Calculated properties

In experiments on GdScO3 (Pnma), the refractive index is 2.17 (film, ellipsometry at 400 nm). With RPBE, we obtain for perovskite GdScO$_{3}$ (remark: of the electrons alone, at long wavelengths) a refractive index n of 2.22 and a birefringence of 0.0620. Calculations on KTP-type TlTiO(PO$_{4}$) with HSE06+D3 (remark: D3 may have made this false; of the electrons alone, at long wavelengths) yield a refractive index n of 1.97 and a birefringence of 0.0569. As measured, NaBrO3 (P213) has a refractive index of 1.617 (single crystal, at 589 nm, 298 K). Calculations on cubic NaBrO₃ (P2₁3, cubic) with DFT-PBE (remark: of the electrons alone, at long wavelengths) yield a refractive index n of 1.64 and a birefringence of 0.000. With r²SCAN+U with independent particles and r²SCAN+U's gap, at 589 nm, we obtain for Ni$_{3}$(BO$_{3}$)$_{2}$ (#58) (on the r2SCAN+U structure) a refractive index n of 1.98 and a birefringence of 0.0460. As measured, Y3Ga5O12 (Ia-3d) has a refractive index of 1.93 (single crystal, at 633 nm). With r²SCAN with independent particles and HSE06's gap, at long wavelengths, we obtain for Y$_{3}$Ga$_{5}$O$_{12}$ garnet (on the r2SCAN structure) a refractive index n of 1.89 and a birefringence of 0.000. Experiment gives NaF (Fm-3m) a refractive index of 1.32. Calculations on rock-salt NaF (Fm-3m) with B3LYP (remark: of the electrons alone, at long wavelengths) yield a refractive index n of 1.33 and a birefringence of 0.000. In the lab, Be3Al2Si6O18 (P6/mcc) shows a refractive index of 1.598 (beryl, at 589 nm, single listed index) and a size of the birefringence of 0.006 (beryl, single crystal, at 589 nm). Calculations on Be$_{3}$Al$_{2}$Si$_{6}$O$_{18}$ beryl (on the r2SCAN structure) with r²SCAN with independent particles and G0W0's gap, at 589 nm yield a refractive index n of 1.50 and a birefringence of 0.00269. With r²SCANh, we obtain for MgNb2O6 (Pbcn) (remark: of the electrons alone, at long wavelengths) a refractive index n of 2.09 and a birefringence of 0.181. Experimentally, PbSe (Fm-3m) has a refractive index of 4.54 (NaCl-type, at 6000 nm). With DFT-PBE, we obtain for rock salt PbSe (remark: of the electrons alone, at long wavelengths) a refractive index n of 4.49 and a birefringence of 0.000. When Bi2Te3 (R-3m) is measured, the refractive index is 9.2. Calculations on tellurobismuthite (Bi$_{2}$Te$_{3}$) with BLYP (remark: it relaxed far from the starting structure; of the electrons alone, at long wavelengths) yield a refractive index n of 3.45 and a birefringence of 2.48. In the lab, LiFePO4 (Pnma) shows a refractive index of 1.702 (triphylite, at 589 nm, greatest principal value) and a size of the birefringence of 0.007 (triphylite, at 589 nm). With DFT-HSE06, we obtain for olivine LiFePO$_{4}$ (on the r2SCAN+U structure) (remark: on the structure from r²SCAN+U, of the electrons alone, at long wavelengths) a refractive index n of 1.71 and a birefringence of 0.00981. With PBE+D3, we obtain for InI (#63) (remark: of the electrons alone, at long wavelengths) a refractive index n of 3.16 and a birefringence of 0.275. As measured, MgCO3 (R-3c) has a refractive index of 1.634 (calcite type, geometric mean of ordinary (twice) and extraordinary indices) and a size of the birefringence of 0.191 (magnesite, at 589 nm). With DFT (LDA), we obtain for magnesite (MgCO$_{3}$) (#167) (remark: of the electrons alone, at long wavelengths) a refractive index n of 1.69 and a birefringence of 0.191. With HSE06+D3, we obtain for LiZnPO4 (Cc) (remark: of the electrons alone, at long wavelengths) a refractive index n of 1.58 and a birefringence of 0.0110. Calculations on ilmenite CoTiO$_{3}$ with HSE06+D3 (remark: D3 may have made this false; of the electrons alone, at long wavelengths) yield a refractive index n of 2.27 and a birefringence of 0.170. Calculations on double perovskite Ca$_{2}$AlNbO$_{6}$ with DFT-PBEsol (remark: of the electrons alone, at long wavelengths) yield a refractive index n of 2.15 and a birefringence of 0.0202. Experiment gives SmScO3 (Pnma) a refractive index of 2.07 (film, ellipsometry at 400 nm). With PBE+D3, we obtain for perovskite SmScO$_{3}$ (remark: of the electrons alone, at long wavelengths) a refractive index n of 2.20 and a birefringence of 0.0626. Calculations on La$_{2}$Ti$_{2}$O$_{7}$ (#4) (on the r2SCAN+rVV10 structure) with DFT-r2SCAN (remark: of the electrons alone, at long wavelengths) yield a refractive index n of 2.28 and a birefringence of 0.107. Experimentally, Se (P3221) has a refractive index of 3 (trigonal, single crystal, at 589 nm, in the basal plane) and a size of the birefringence of 1.04 (trigonal). Calculations on t-Se (on the r2SCAN+D4 structure) with DFT-r2SCAN (remark: of the electrons alone, at long wavelengths) yield a refractive index n of 3.12 and a birefringence of 0.763. With r²SCAN+D3, we obtain for Dy$_{3}$Ga$_{5}$O$_{12}$ (#230) (remark: of the electrons alone, at long wavelengths) a refractive index n of 1.96 and a birefringence of 0.000. With HSE06+D3, we obtain for double perovskite Ba$_{2}$GdNbO$_{6}$ (#87) (remark: of the electrons alone, at long wavelengths) a refractive index n of 2.07 and a birefringence of 0.0196. Experimentally, CoCl2 (R-3m) has a refractive index of 1.51 (at 630 nm). Calculations on CdCl2-type CoCl2 (R-3m) (on the r2SCAN+D3 structure) with DFT-HSE06 (remark: on the structure from r²SCAN+D3, of the electrons alone, at long wavelengths) yield a refractive index n of 1.85 and a birefringence of 0.199. Experiment gives Na2MoO4 (Fd-3m) a refractive index of 1.714 (powder, at 589 nm, grain immersion). With r²SCAN+D3, we obtain for Na$_{2}$MoO$_{4}$ (#227) (remark: of the electrons alone, at long wavelengths) a refractive index n of 1.68 and a birefringence of 0.000. As measured, AlAs (F-43m) has a refractive index of 3.11 (at 633 nm). With DFT-PBEsol, we obtain for AlAs (on the r2SCAN structure) (remark: on the structure from r²SCAN, of the electrons alone, at long wavelengths) a refractive index n of 3.09 and a birefringence of 0.000.